First-principles data

Compound, Space group, measured, Method, Result
KSrZr2F11, Immm, -, DFT-r2SCAN, energy relative to the most stable decomposition products 25 meV/atom
NiV6Te, No. 200, -, DFT-PBE, total magnetic moment per atom 0.23 Bohr magnetons per atom
WTi6Si, No. 200, -, DFT-r2SCAN, total magnetic moment per atom 0.57 Bohr magnetons per atom
SrBaPI, No. 11, -, DD-RSH-CAM with spin-orbit coupling, calculated E_g^dir − E_g (DD-RSH-CAM) 0.02 eV
Ag3F8, No. 12, Ag3F8 (P21/c): volume = 13.71 Å³/atom (diffraction), DFT-r2SCAN, average volume per atom 16.7 A^3/atom
RbPbCl3 (rubidium lead trichloride), No. 204, -, DFT-r2SCAN, ρ_calc 3.83 g/cm³; cohesion energy 3.22 eV per atom
SnAlCa, No. 194, -, DFT-r2SCAN, ρ_calc 3.96 g/cm³; energy relative to the most stable decomposition products 8 meV/atom; cohesion energy 3.47 eV per atom; total DOS at the Fermi energy 0.11 per eV per atom
TlKF4, No. 141, -, DFT-r2SCAN, calculated E_gap 2.42 eV